Calculations on beta-GaS in P63/mmc with DD-RSH-CAM yield a computed widest DOS gap near the Fermi level E$_{F}$ of 2.721 eV and a computed E$_{LUMO}$ − E$_{HOMO}$ of 2.721 eV. Experimentally, GaS (P63/mmc) has a band gap of 2.5 eV.

Calculations on a neutral $\mathrm{V_{Sc}}$ center in tetragonal ScAgSe$_{2}$ in P$\bar{4}$2$_{1}$m, #113 (32-atom cell) with mBJ yield a computed widest DOS gap near the Fermi level E$_{F}$ of 1.071 eV and a computed E$_{LUMO}$ − E$_{HOMO}$ of 0.000 eV.

Calculations on a neutral $\mathrm{S_{Te}}$ center (site 1 of 5) in monoclinic Zn$_{6}$STe$_{5}$ in Pm, #6 (24-atom cell) with HSE06 yield a computed widest DOS gap near the Fermi level E$_{F}$ of 1.682 eV and a computed E$_{LUMO}$ − E$_{HOMO}$ of 1.682 eV.

Calculations on a neutral $\mathrm{H_{i}}$ center in tetragonal ReSSe in I$\bar{4}$m2, #119 (24-atom cell) with r2SCAN yield a computed widest DOS gap near the Fermi level E$_{F}$ of 0.435 eV and a computed E$_{LUMO}$ − E$_{HOMO}$ of 0.000 eV. When undoped ReSSe (alloy, P-1) is measured, the optical gap is 1.39 eV (exciton peak in optical absorption).

With HSE06, we obtain for cubic LiCa$_{4}$B$_{3}$N$_{6}$ in Im$\bar{3}$m, #229 a computed widest DOS gap near the Fermi level E$_{F}$ of 3.344 eV and a computed E$_{LUMO}$ − E$_{HOMO}$ of 3.344 eV.

With LAK, we obtain for beta-NaFeO2-type zinc germanium dinitride a computed widest DOS gap near the Fermi level E$_{F}$ of 2.732 eV and a computed E$_{LUMO}$ − E$_{HOMO}$ of 2.732 eV. As measured, it has a band gap of 3.2 eV.

Calculations on Ga substituting for Mn in MnIn2GeO6 in R3 (1 in 4) with PBE0 (remark: doubtful: the moment doesn't fit the electron count, so bands are partly filled on this k-mesh) yield a computed widest DOS gap near the Fermi level E$_{F}$ of 1.467 eV, a computed E$_{LUMO}$ − E$_{HOMO}$ of 0.000 eV, a M$_{tot}$ per cell of 15 μB and a maximum local spin moment of 4.341 μB.

With GW (G0W0@PBEsol), we obtain for a neutral $\mathrm{V_{Zn}}$ center (4-fold site) in monoclinic CdSn$_{3}$Zn$_{2}$O$_{6}$ in Pm, #6 (24-atom cell) a computed widest DOS gap near the Fermi level E$_{F}$ of 1.236 eV and a computed E$_{LUMO}$ − E$_{HOMO}$ of 1.236 eV.

With r2SCAN, we obtain for a neutral $\mathrm{V_{Te}}$ center (next to 3 Cd and 3 Pb) in monoclinic Pb$_{4}$CdSTe$_{4}$ in C2/m, #12 (30-atom cell) a computed widest DOS gap near the Fermi level E$_{F}$ of 0.328 eV and a computed E$_{LUMO}$ − E$_{HOMO}$ of 0.175 eV.

Calculations on orthorhombic In$_{3}$Ga$_{5}$P$_{8}$ in Amm2, #38 with HLE16 yield a computed widest DOS gap near the Fermi level E$_{F}$ of 1.652 eV and a computed E$_{LUMO}$ − E$_{HOMO}$ of 1.652 eV.

With HSEsol, we obtain for a neutral $\mathrm{Te_{S}}$ center (site 4 of 4) in a sheet of W$_{2}$MoS$_{4}$Te$_{2}$ (27-atom cell) a computed widest DOS gap near the Fermi level E$_{F}$ of 1.944 eV and a computed E$_{LUMO}$ − E$_{HOMO}$ of 1.944 eV.

Calculations on Ca2AlNbO6 in P21/c with HSE06 yield a computed widest DOS gap near the Fermi level E$_{F}$ of 5.099 eV and a computed E$_{LUMO}$ − E$_{HOMO}$ of 5.099 eV.

With r2SCAN, we obtain for a $\mathrm{Ag_{Y}}$ center in A-type yttrium sesquioxide (1 in 12) a computed widest DOS gap near the Fermi level E$_{F}$ of 3.867 eV and a computed E$_{LUMO}$ − E$_{HOMO}$ of 0.794 eV. When undoped Y2O3 (cubic, Ia-3) is measured, the band gap is 5.6 eV.

With HISS, we obtain for a neutral $\mathrm{Mg_{Ga}}$ center (site 2 of 2) in monoclinic Mg$_{3}$Ga$_{2}$GeO$_{8}$ in Cm, #8 (28-atom cell) a computed widest DOS gap near the Fermi level E$_{F}$ of 3.196 eV, a computed E$_{LUMO}$ − E$_{HOMO}$ of 3.196 eV, a M$_{tot}$ per cell of 1 μB and a maximum local spin moment of 0.576 μB.

Calculations on Ruddlesden–Popper Sr3Ti2O7 in I4/mmm with LDA yield a computed widest DOS gap near the Fermi level E$_{F}$ of 1.821 eV and a computed E$_{LUMO}$ − E$_{HOMO}$ of 1.821 eV. As measured, it has an optical gap of 3.22 eV (taken as an indirect gap, at an unstated temperature, by photocurrent spectroscopy).

With PBEsol, we obtain for a neutral $\mathrm{V_{O}}$ center (6-fold site) in cubic LiBa$_{4}$Ta$_{3}$O$_{12}$ in Im$\bar{3}$m, #229 (40-atom cell) a computed widest DOS gap near the Fermi level E$_{F}$ of 1.644 eV and a computed E$_{LUMO}$ − E$_{HOMO}$ of 0.237 eV.

With HSE06, we obtain for a $\mathrm{Cd_{Tl}}$ center in cubic Tl$_{2}$ReCl$_{6}$ in Fm$\bar{3}$m, #225 (1 in 8) (remark: not the ground state; doubtful: the cell's symmetry or starting geometry may have kept it from a lower structure) a computed widest DOS gap near the Fermi level E$_{F}$ of 1.547 eV and a computed E$_{LUMO}$ − E$_{HOMO}$ of 1.547 eV.

Calculations on a $\mathrm{Be_{Sn}}$ center in rutile tin(IV) oxide (1 in 16) with HSE06 (remark: doubtful: two programs disagree under PBEsol) yield a computed widest DOS gap near the Fermi level E$_{F}$ of 1.931 eV, a M$_{tot}$ per cell of 2 μB and a maximum local spin moment of 0.852 μB. Measurements on undoped SnO2 (P42/mnm) find a band gap of 3.5 eV (approximate).

Calculations on a neutral $\mathrm{V_{Mg}}$ center in rhombohedral Na$_{2}$MgC$_{2}$O$_{6}$ in R$\bar{3}$, #148 (44-atom cell) with HSEsol yield a computed widest DOS gap near the Fermi level E$_{F}$ of 5.904 eV, a computed E$_{LUMO}$ − E$_{HOMO}$ of 0.066 eV, a M$_{tot}$ per cell of 2 μB and a maximum local spin moment of 0.144 μB.

Calculations on a neutral Sb-on-Fe antisite in Ca2FeSbO6 in P21/c (40-atom cell) with DSH (remark: not the ground state; doubtful) yield a computed widest DOS gap near the Fermi level E$_{F}$ of 1.862 eV.

Calculations on In6GaN7 in I-4m2 with PBE0+SOC yield a computed widest DOS gap near the Fermi level E$_{F}$ of 1.337 eV and a computed E$_{LUMO}$ − E$_{HOMO}$ of 1.337 eV.

With DD-r2SCANH, we obtain for monoclinic lithium orthoantimonate (Li$_{3}$SbO$_{4}$) in P2/c, #13 a computed widest DOS gap near the Fermi level E$_{F}$ of 6.359 eV and a computed E$_{LUMO}$ − E$_{HOMO}$ of 6.359 eV.

Calculations on a $\mathrm{Re_{Ge}}$ center in scheelite-type zirconium orthogermanate (1 in 8) with WC yield a computed widest DOS gap near the Fermi level E$_{F}$ of 2.551 eV and a computed E$_{LUMO}$ − E$_{HOMO}$ of 0.030 eV.

Calculations on hexagonal Y$_{3}$CuSnSeS$_{6}$ in P6$_{3}$, #173 (far pair) with DD-r2SCANH+SOC yield a computed widest DOS gap near the Fermi level E$_{F}$ of 2.803 eV and a computed E$_{LUMO}$ − E$_{HOMO}$ of 2.803 eV.

Calculations on a $\mathrm{Si_{N}}$ center (6-fold site) in wurtsalt ZnZrN$_{2}$ (1 in 18) with GW (G0W0@HSE06) (remark: doubtful) yield a computed widest DOS gap near the Fermi level E$_{F}$ of 1.042 eV.

With LDA, we obtain for a $\mathrm{Si_{Ga}}$ center in monoclinic digallium tetraiodide (GaI$_{2}$) in C2/m, #12 (1 in 8) a computed widest DOS gap near the Fermi level E$_{F}$ of 0.280 eV and a computed E$_{LUMO}$ − E$_{HOMO}$ of 0.000 eV.

Calculations on tetragonal Mg$_{3}$Cd$_{3}$Zn$_{2}$Se$_{8}$ in P$\bar{4}$, #81 with HISS yield a computed widest DOS gap near the Fermi level E$_{F}$ of 2.876 eV and a computed E$_{LUMO}$ − E$_{HOMO}$ of 2.876 eV.

With HSE06, we obtain for monoclinic ScTl$_{2}$BiS$_{4}$ in P2/m, #10 a computed widest DOS gap near the Fermi level E$_{F}$ of 1.170 eV and a computed E$_{LUMO}$ − E$_{HOMO}$ of 1.170 eV.

Calculations on a neutral $\mathrm{La_{Y}}$ center in monoclinic La$_{2}$YLuO$_{6}$ in P2$_{1}$/c, #14 (40-atom cell) with PBEsol yield a computed widest DOS gap near the Fermi level E$_{F}$ of 4.101 eV and a computed E$_{LUMO}$ − E$_{HOMO}$ of 4.101 eV.

Calculations on a neutral Sb-on-In antisite (next to 4 Sb) in In3Al4As4Sb3 in P1 (42-atom cell) with HSE03+SOC (remark: doubtful: the k-points may have missed a band edge, or a crossing of bands) yield a computed widest DOS gap near the Fermi level E$_{F}$ of 0.293 eV and a computed E$_{LUMO}$ − E$_{HOMO}$ of 0.293 eV.

With DD-RSH-CAM, we obtain for hexagonal FrMnCl$_{3}$ in P6$_{3}$/mmc, #194 a computed widest DOS gap near the Fermi level E$_{F}$ of 7.128 eV, a computed E$_{LUMO}$ − E$_{HOMO}$ of 7.128 eV and a maximum local spin moment of 4.670 μB.

With r2SCAN+rVV10, we obtain for a $\mathrm{Te_{Zn}}$ center in zinc aluminate spinel in Fd$\bar{3}$m, #227 (1 in 8) a computed widest DOS gap near the Fermi level E$_{F}$ of 1.978 eV and a computed E$_{LUMO}$ − E$_{HOMO}$ of 1.978 eV.